First-principles data

We ran DFT (PBE) on LaIrAl in Pnma, #62 and found that its net magnetic moment μ is 0.00 μ_B/atom.
We ran r2SCAN meta-GGA on CeFe2Ge2 in I4/mmm and found that its density is 7.49 g/cc, its energy above the convex hull of competing phases is 2 meV atom⁻¹, its cohesive energy (E_coh) is 4.66 eV/atom and its density of states at the Fermi energy is 0.39 per eV per atom.
When cubic ReO3 in Pm-3m is calculated with r2SCAN meta-GGA, the density is 7.40 g/cc, the cohesive energy (E_coh) is 5.78 eV/atom and the density of states at the Fermi energy is 0.21 per eV per atom. In the lab, it shows a density of 7.43 g/cm³.
We ran DFT-LDA on Zn₂GaSe₃Br in P1, #1 and found that its E_form is -0.66 eV/atom.
We ran r2SCAN meta-GGA on configuration 315693 of the defect with charge −2 formed by adding 1 N and 1 O to α-quartz SiO₂ and found that its E − E_initial is -0.77 eV.
When Ca₃Pt in Pnma, #62 is calculated with r2SCAN meta-GGA, the cell volume per atom is 30.4 Å^3/atom.
When CsC₆ in P6₃/mmc, #194 is calculated with r²SCAN+rVV10, the net magnetic moment μ is 0.00 μ_B/atom.
When CaBi₂S₄ in C2/m, #12 is calculated with r²SCAN+rVV10, the cell volume per atom is 27.6 Å^3/atom.
When Au in Im-3m (no spin) is calculated with r2SCAN meta-GGA, the cell volume per atom is 17.6 Å^3/atom. Experiment gives Au (Fm-3m) a volume of 16.96 Å³/atom (diffraction).
We ran r2SCAN meta-GGA on Heᵢ in Ti₅Nb₅Ge₆ in Amm2, #38 and found that its Eb of one added He atom is -2.11 eV, its volume change on inserting one He atom is 4.3 Å^3 and its change in total magnetic moment of the cell on adding one He atom is 0.00 Bohr magnetons.
When GaAs incorporating 15% GaP and 10^19.24 magnesium atoms per cm³, grown at 1000 °C with anion share 0.8 under a hydrogen pressure of 10^−2 bar and subsequently heat-treated at 500 °C is calculated with our DFT code (r²SCAN), the log₁₀ of the hole density in cm⁻³ is 19.23, the acceptor ionisation energy is 0.0235 eV and the thermodynamic supersaturation is -0.339 eV.
When SmCdSn in Pnma is calculated with r2SCAN meta-GGA, the cell volume per atom is 25.9 Å^3/atom.
When K₂ZnO₂ in Ibam, #72 is calculated with r²SCAN+rVV10, the net magnetic moment μ is 0.00 μ_B/atom.
We ran r²SCAN+rVV10 on alpha-NaOH in Cmcm and found that its net magnetic moment μ is 0.00 μ_B/atom.
We ran r2SCAN meta-GGA on TaO(AsO₄) in Pca2₁, #29 (remark: without LO-TO splitting) and found that its highest optical phonon frequency at Γ is 1058 cm-1.
We ran r2SCAN meta-GGA on FeCoSi₂ in P2₁, #4 and found that its E_form is -0.40 eV/atom.
We ran r2SCAN meta-GGA on Ni₆InSb in P4/mmm, #123 and found that its cell volume per atom is 12.6 Å^3/atom.
We ran r²SCAN+rVV10 on TlPb2O2Br3 in C2/m and found that its cell volume per atom is 24.8 Å^3/atom.
We ran r²SCAN+U on NaBa₂MoO₆ in Fm3̄m, #225 and found that its computed band-gap energy is 0.00 eV.
We ran the study of a defect in HSE06 (on r²SCAN+rVV10's structures) on Ba_Cs in Cs₂IBr in Pmma, #51 and found that its HSE06-calculated depth ΔE of the deepest defect level from the closer of Ec and Ev is 0.39 eV and its depth of the donor level below the conduction band minimum calculated with HSE06 is 0.39 eV.
We ran r2SCAN meta-GGA on Ag₂TeCl₆ in P3̄1m, #162 and found that its r2SCAN electronic dielectric constant is 5.98.
We ran HSE06 hybrid DFT on TlLaI₄ in C2/m, #12 and found that its computed Eg^dir is 2.89 eV.
When Cs2SiF6:Mn⁴⁺ at 8 GPa is calculated with our DFT code and PySCF (periodic CASCI), the ²E excitation energy is 1.752 eV, the Stokes shift ΔES(⁴T_2) is 0.385 eV and the energy of the emitted photon is 1.752 eV.
We ran r2SCAN meta-GGA on a (010) slab of LaNiH₄ in Cmcm, #63 (NSP calculation) and found that its E_surf is 0.71 J m-2.